Computed values

CaYCuS$_3$ in #12 was studied in PBEsol, where its average electron effective mass equals 0.37 m_0.

Within LDA, SnSi$_4$C in #44 (under 12 GPa pressure) (remark: without LO-TO splitting) is found to have a top zone-centre optical mode of 651 1/cm.

Cs$_2$Au$_2$TeSe$_5$ in #5 was studied in r2SCAN, where its D$_{calc}$ equals 5.737 g/cm^3, its average distance from each atom to its closest neighbor equals 2.670 Å, its length of lattice vector a equals 6.731 Å, its lattice constant b equals 13.73 Å, its unit-cell edge length c equals 7.819 Å and its cell angle beta (conventional cell) equals 108.8 degrees.

Within WC, TiTa$_2$CN$_2$ in #164 is found to have a V/N of 10 Å³ per atom.

Within HISS+SOC, In$_5$P$_4$Sb in #44 (-1.2% (100) biaxial strain) is found to have a calculated direct band gap of 1.192 eV, an E(ε) − E(0) of 3.436 meV/atom and an average in-plane stress (tensile positive) of -1.722 GPa.

Cs2Y2S3Te in P3m1 (-3% biaxial strain in the (0001) plane) was studied in PBEsol (remark: doubtful), where its ε$_s$ equals 13.

Within r2SCAN, Ta$_2$Si in #164 (remark: without LO-TO splitting) is found to have a top zone-centre optical mode of 429 1/cm.

Hf$_2$CrMn$_3$ in #166 (uniaxial [1-100] strain of -1.5%) was studied in MACE-MPA-0 (machine-learned potential), where its E(ε) − E(0) equals 1.780 meV/atom and its longitudinal stress in uniaxial tension (+) or compression (−) equals -2.555 GPa.

Within LDA, RbCu$_4$S$_3$ in #123 (keeping the KCu$_4$S$_3$ lattice) is found to have an average DOS within approximately ±0.2 eV of the Fermi level of 0.421 states/eV per atom.

PdAuIn$_2$ in #225 was studied in r2SCAN, where its V/N equals 19 Å³ per atom.

MgHg$_3$S$_2$Te$_2$ in #160 (+2% (0001) biaxial strain) was studied in HSE06, where its E(ε) − E(0) equals 5.779 meV/atom and its average in-plane stress (tensile positive) equals 1.498 GPa.

Within HSEsol, CuNO3 in R-3c is found to have an elastic modulus C$_{13}$ of 44.35 GPa, an elastic modulus C$_{33}$ of 74.52 GPa, an elastic modulus C$_{44}$ of 9.56 GPa, an isotropic Poisson ratio (VRH) of 0.404, a longitudinal wave velocity of the polycrystalline aggregate of 4.459 km s⁻¹ and a transverse acoustic velocity v$_T$ in polycrystalline form of 1.787 km s⁻¹.

HfOI2 in Cm was studied in MACE-MPA-0+D3(BJ) (machine-learned potential), where its V/N equals 23 Å³ per atom.

NaKF$_2$ in #166 was studied in SCAN+rVV10, where its E$_{form}$ equals -3.0 eV/atom.

Measurements on unstrained BN (hexagonal (h-BN), P63/mmc) find a hole mobility of 20 cm²/(V s). Measurements on unstrained BN (hexagonal, P63/mmc) find an electron mobility of 50 cm²/(V s). Within PBEsol on HSE06 bands + SOC, h-BN in #194 (uniaxial [1-100] strain of +3.6%) is found to have an isotropically averaged electron mobility μ$_e$ at 300 K of 46.19 cm²/(V s), an electron mobility parallel to the applied stress at 300 K of 113.8 cm²/(V s), a mean transverse electron mobility (⊥ to the loading axis, 300 K) of 12.38 cm²/(V s), a directionally averaged hole mobility at 300 K of 116.0 cm²/(V s), a longitudinal hole mobility μ$_h$ (along the stress, T = 300 K) of 97.25 cm²/(V s) and a mean hole mobility transverse to the applied stress at 300 K of 125.3 cm²/(V s).

GaAlB$_2$N$_4$ in #6 was studied in SevenNet-0 (machine-learned potential), where its lowest ω$_{opt}$(Γ) (< 0 if imaginary) equals 189.2 1/cm.

MgHgS$_2$ in #115 (uniaxial [100] strain of -2%) was studied in PET-OMAD-S (machine-learned potential), where its lowest ω$_{opt}$(Γ) (< 0 if imaginary) equals 50.13 1/cm.

In the lab, BaZrO3 (Pm-3m) shows a volume of 14.73 Å³/atom (diffraction). BaZrO$_3$ in #167 was studied in PBEsol, where its V/N equals 15 Å³ per atom.

Sn$_2$S$_3$Te in #164 (-0.5% (0001) biaxial strain) was studied in HSE06+D3(BJ), where its calculated direct band gap equals 1.218 eV, its E(ε) − E(0) equals 0.535 meV/atom and its average in-plane stress (tensile positive) equals -0.722 GPa.

Within r2SCAN, Zn$_6$S$_2$Te$_3$Se in #1 is found to have a V/N of 24 Å³ per atom.

Within r2SCAN+D3(BJ)-ATM, MgSiO$_3$ in #155 is found to have a hole effective mass (harmonic mean over directions) of 2.794 m_0.

Within r2SCAN, BaCa2PAs in P4mm is found to have an average electron effective mass of 0.36 m_0.

Cd$_2$MgZn$_3$Te$_6$ in #1 was studied in PBEsol, where its bulk modulus B$_0$ equals 44 GPa.

Within PBEsol, MgAlB$_4$ in #191 (m/n superlattice, m = 2, n = 2) is found to have an average DOS within approximately ±0.4 eV of the Fermi level of 0.125 states/eV per atom.

Within PET-OMat-S (machine-learned potential), Mo$_2$NiGa in #216 (keeping the Fe$_2$NiGa lattice) is found to have a lowest ω$_{opt}$(Γ) (< 0 if imaginary) of 224.9 1/cm.

Within r2SCAN, Hf$_8$CN in #225 is found to have a D$_{calc}$ of 13.02 g/cm^3, an average distance from each atom to its closest neighbor of 2.440 Å, a length of lattice vector a of 9.051 Å and a mean distance between the Hf site and its first-shell neighbors of 2.888 Å.

Within HSE06, Ti$_2$BC in #38 is found to have an E$_{form}$ of -0.8 eV/atom.

MgSn$_3$ in #221 was studied in vdW-DF3-opt2, where its V/N equals 26 Å³ per atom.

Within PBEsol, ScZn3InO6 in R3m is found to have a lowest ω$_{opt}$(Γ) (< 0 if imaginary) of 54.89 1/cm, a mean clamped-ion dielectric constant of 4.733 and a long-wavelength index of refraction (isotropic average) of 2.176.

Al$_6$N$_5$P in #157 (ε$_{biax}$ = +2.4% in the (0001) plane, all other strains zero) was studied in PBEsol, where its calculated direct band gap equals 2.876 eV.

Within LDA, ZnInGaTe4 in I-4 is found to have a hole effective mass (harmonic mean over directions) of 0.170 m_0.

Within r2SCAN, MgZnSe2 in P3m1 is found to have a hole effective mass (harmonic mean over directions) of 0.425 m_0 and a total energy with respect to the P-4m2 structure of 2.44 meV/atom.